compound  space group  case  experiment  method  result
γ-In2Se3  -  -  -  strained cells' levels (r²SCAN, without spin-orbit coupling)  hole deformation potential Ξh 1.6 eV
triclinic V5C2  P-1, #2  -  -  r²SCAN  formation energy from the elements -0.44 eV atom⁻¹
NaCl-type BaO  -  -  smallest direct gap = 3.98 eV (NaCl type, single crystal, 2 K, direct gap at X point), density = 6.02 g/cm³ (halite type)  PBE0  theoretical minimum vertical gap between the valence and conduction bands 4.03 eV; density 6.02 g/cm^3; formation energy with respect to competing phases -509 meV per atom
AcGe2  I41/amd  -  -  r²SCAN  G 20 GPa; tensile modulus 55 GPa
hexagonal Ta7InO19  P-6c2, #188  -  -  r²SCAN  r2SCAN electronic dielectric constant 5.20
wurtzite-stannite CdLi2GeS4  -  -  optical gap = 3.15 eV (powder, direct, diffuse reflectance)  HSE  theoretical bandgap energy 3.46 eV
trigonal Ba2TeF2  P-3m1, #164  -  -  r²SCAN  formation energy from the elements -3.28 eV atom⁻¹
rhombohedral ordered CdSe0.8S0.2  R3m, #160  -  -  r²SCAN  net spin moment 0.00 μB per atom
monoclinic In2Se5  C2/c, #15  -  -  HSE06+D3  net spin moment 0.00 μB per atom
tetragonal AlMn2  I4/mmm, #139  -  -  r²SCAN+rVV10  principal plasma energy ratio ħω_p,mid/ħω_p,max 0.49; flat-surface solar absorptance 45 %; T_vis (daylight, 10 nm thick film) 23 %; −ε1/ε2 at 633 nm 0.00; optical reflectivity at a wavelength of 633 nm 51 %; reflectance difference between polarizations at 633 nm 3 points
rock-salt CaO  Fm-3m  -  thermal conductivity = 14 W/(m K) (ceramic, pore-free)  r²SCAN  lattice thermal conductivity along the a axis at 300 K from the Boltzmann transport equation with r2SCAN 28.29 W m⁻¹ K⁻¹; b-axis lattice thermal conductivity at 300 K from the Boltzmann transport equation with r2SCAN 28.29 W m⁻¹ K⁻¹; c-axis lattice thermal conductivity at 300 K from the Boltzmann transport equation with r2SCAN 28.29 W m⁻¹ K⁻¹; phonon mean-free-path at a normalised accumulated thermal conductivity of 0.5 at 300 K (Peierls–Boltzmann equation, r²SCAN) 33.5 nm; average lattice thermal conductivity κL at 300 K without isotope scattering (Boltzmann transport equation, r2SCAN) 29.50 W m⁻¹ K⁻¹; four-phonon scattering fraction for heat-carrying modes at 300 K from the Boltzmann transport equation with r2SCAN 10.0 %
Cu2CdSiSe4  I-42m  -  -  an optimally tuned hybrid with spin-orbit coupling  theoretical bandgap energy 1.65 eV
trigonal AgPtBa6  P-31c, #163  (0001)-oriented surface  -  r²SCAN  surface formation energy 0.37 J m-2
rhombohedral Al3FeHo2  R-3m, #166  (01-15)-oriented surface  -  r²SCAN+rVV10  workfunction 3.69 eV
NaAlTe2  I-42d  -  -  HSE  theoretical bandgap energy 3.09 eV
orthorhombic Lu2PbSe4  Pnma, #62  -  -  r²SCAN, of the electrons alone, at long wavelengths  refraction index 2.871; Δn 0.019
cubic spinel Cr2CdO4  -  -  electronic permittivity = 4.6 (cubic spinel, single crystal, infrared reflectivity fit)  HSE06 with independent particles  Abbe value based on the HSE06 electronic structure 27.5; ε∞ (HSE06-IPA) 4.16; HSE06 absorption coefficient at 193 nm 39.29 per μm
trigonal CdLi2O2  P-3m1, #164  -  -  r²SCAN  density 5.21 g/cm^3; formation energy with respect to competing phases -1 meV per atom; cohesive energy 3.67 eV atom⁻¹
Ti3Cu2O  P4132  -  -  r²SCAN+rVV10  net spin moment 0.00 μB per atom
orthorhombic MoHfGe  Pnma, #62  (0 0 1)-oriented surface  -  r²SCAN+rVV10  workfunction 4.43 eV
beta-Ta2H  -  (1 1 0)-oriented surface  -  r²SCAN  surface formation energy 2.45 J m-2
gamma-Ca2GeO4  -  -  -  r²SCAN  high-frequency dielectric constant 3.01; frequency of the lowest-lying optic mode at the zone centre 70 cm⁻¹; ω_max(Γ) with LO–TO splitting 800 cm⁻¹
InSCl  P21/c  -  -  r²SCAN+rVV10, at 300 K with vibrations  vibrationally corrected r²SCAN volume at 300 K 24.99 A^3/atom
monoclinic SnZr3O8  P2, #3  temperature: 300, grain: 20  -  Boltzmann equation in r²SCAN  κl,avg (300 K, phonon BTE, r2SCAN) 7.60 W m⁻¹ K⁻¹; lattice contribution to the thermal conductivity along the least conducting axis at 300 K, calculated by solving the BTE with the r²SCAN functional 5.58 W m⁻¹ K⁻¹; ratio of κL in the most conductive direction to that in the least conductive at 300 K (Boltzmann transport, r²SCAN) 1.65; ⟨Γ/ω⟩ (phonon BTE, r2SCAN, 300 K) 1.71 %; wave-like tunneling fraction of the lattice thermal conductivity at 300 K from the Boltzmann transport equation with r2SCAN 5.52 %; direction-averaged κL (r2SCAN, 300 K, 20 nm grains) 3.67 W m⁻¹ K⁻¹
orthorhombic GaMoGe  Fdd2, #43  -  -  r²SCAN  density 8.76 g/cm^3; formation energy with respect to competing phases 31 meV per atom; cohesive energy 4.25 eV atom⁻¹; D(EF) 0.59 per eV per atom
monoclinic Ga2Te3  Cc, #9  -  -  r²SCAN+rVV10  V/N 31.4 A^3/atom
hexagonal CdTe  -  -  CdTe (F-43m): thermal conductivity = 0.06 W/(cm K) (300 K)  Boltzmann equation in r²SCAN+rVV10  wave-like tunneling fraction of the lattice thermal conductivity at 300 K from the Boltzmann transport equation with r2SCAN 1.44 %; ratio of κL in the most conductive direction to that in the least conductive at 300 K (Boltzmann transport, r²SCAN) 1.06; lattice contribution to the thermal conductivity along the least conducting axis at 300 K, calculated by solving the BTE with the r²SCAN functional 3.86 W m⁻¹ K⁻¹; ⟨Γ/ω⟩ (phonon BTE, r2SCAN, 300 K) 2.98 %; κl,avg (300 K, phonon BTE, r2SCAN) 3.94 W m⁻¹ K⁻¹
tetragonal Ca2Ge7O16  P-4b2, #117  -  -  HSE  static dielectric constant κ 9.3
rhombohedral CrF3  R-3c, #167  -  -  r²SCAN+U with the gap of HSE06, with independent particles  k_film(365 nm) 0.00; 365 nm refractive index (RI) of the film 1.64
monoclinic Sn3BaS4  Pm, #6  -  -  r²SCAN+rVV10  lattice thermal conductivity along the a axis at 300 K from the Boltzmann transport equation with r2SCAN 1.01 W m⁻¹ K⁻¹; b-axis lattice thermal conductivity at 300 K from the Boltzmann transport equation with r2SCAN 1.53 W m⁻¹ K⁻¹; c-axis lattice thermal conductivity at 300 K from the Boltzmann transport equation with r2SCAN 0.92 W m⁻¹ K⁻¹; phonon mean-free-path at a normalised accumulated thermal conductivity of 0.5 at 300 K (Peierls–Boltzmann equation, r²SCAN) 10.9 nm; average lattice thermal conductivity κL at 300 K without isotope scattering (Boltzmann transport equation, r2SCAN) 1.16 W m⁻¹ K⁻¹; four-phonon scattering fraction for heat-carrying modes at 300 K from the Boltzmann transport equation with r2SCAN 17.2 %
monoclinic Al4Ga2O9  C2/m, #12  -  -  r²SCANh  theoretical minimum vertical gap between the valence and conduction bands 5.52 eV; density 4.51 g/cm^3; formation energy with respect to competing phases 12 meV per atom
tetragonal Fe2HoSi2  I4/mmm, #139  (1 0 5)-oriented surface  -  r²SCAN  workfunction 3.60 eV